[PET-OMat-S (machine-learned potential)] rhombohedral MgSnC2N4 (R-3m): E_f = -0.2 eV atom⁻¹
[r²SCAN+rVV10] triclinic C14H12N2O4 (P-1), (001)-plane biaxial strain: +0.8%: average volume per atom = 9 Å³ per atom; vs experimental value: unstrained C14H12N2O4 (P-1): volume = 9.58 Å³/atom (150 K, diffraction)
[rev-vdW-DF2+SOC] tetragonal EuOBr (P4/nmm), uniaxially strained by +2.4% along [001], zero transverse strain: total magnetic moment per atom = 2.0 μB per atom
[r2SCAN] tetragonal K2Ni2O3 (P43212): total magnetic moment per atom = 0.0 μB per atom
[r2SCAN] cubic BaNbO3 (Pm-3m), under 12 GPa: polycrystalline Poisson's ratio ν (Hill average) = 0.288, polycrystalline longitudinal sound velocity = 7.437 km s⁻¹, aggregate shear-wave velocity V_S = 4.055 km s⁻¹, θ_D^el = 572.5 K
[PET-OMat-S (machine-learned potential)] Fe7Co2 (P-3m1): second-order elastic constant C44 = 79.99 GPa, polycrystalline Poisson's ratio ν (Hill average) = 0.278, polycrystalline longitudinal sound velocity = 5.970 km s⁻¹, aggregate shear-wave velocity V_S = 3.308 km s⁻¹, θ_D^el = 486.1 K
[LC-ωPBE] LuScCu2O2Se2 (P4mm), at 20 GPa: computed bandgap energy = 7.4 eV
[r2SCAN] tetragonal TaTiRu2 (P4/mmm): electronic density of states near the Fermi level (within about 0.2 eV) = 0.944 states/eV per atom, mean Fermi speed = 3.280 10⁵ m/s
[LAK] rhombohedral Ga2AlB2N5 (R3m), under 9 GPa: average volume per atom = 9 Å³ per atom
[WC] Pt2Al3 (P-3m1), +2.4% uniaxial strain along [0001], other dimensions held: electronic density of states near the Fermi level (within about 0.2 eV) = 0.173 states/eV per atom
[r²SCAN+D3(BJ)] orthorhombic C5H3At2N (Fmm2): hole conductivity effective mass (directional harmonic mean) = 0.946 m_0, G_H = 4.76 GPa, polycrystalline Young's modulus (Hill) = 12.50 GPa, polycrystalline Poisson's ratio ν (Hill average) = 0.313
[HSE06] orthorhombic CdHgZn2S4 (Ama2): D_calc = 5.229 g/cc, average nearest-neighbour interatomic distance = 2.396 Å, cell length a = 8.017 Å, b-axis lattice constant = 8.043 Å, c-axis lattice parameter = 11.27 Å